First-principles data

Q: What does r²SCAN+D4 give for ErVO4 (I41/amd)?
A: The shear modulus of a randomly oriented polycrystal is 58.0 GPa, the aggregate Young's modulus is 154 GPa, the polycrystalline Poisson's ratio ν is 0.332, the elastic constant C11 is 281 GPa, the elastic constant C12 is 56.1 GPa and the elastic constant C13 is 94.4 GPa.
As measured, it has a C11 of 256.6 GPa (Brillouin scattering), a C12 of 53 GPa (Brillouin scattering) and a C13 of 79 GPa (Brillouin scattering).

Q: What does vdW-DF2 give for Mn3Sn (P6_3/mmc)?
A: The shear modulus of a randomly oriented polycrystal is 38.2 GPa, the aggregate Young's modulus is 99.3 GPa, the polycrystalline Poisson's ratio ν is 0.298, the elastic constant C11 is 149 GPa, the elastic constant C12 is 56.0 GPa and the elastic constant C13 is 41.3 GPa.
Experiment gives Mn3Sn (P63/mmc) a C13 of 18.1 GPa (hexagonal kagome, antiferromagnetic, single crystal, 300 K, resonant ultrasound spectroscopy).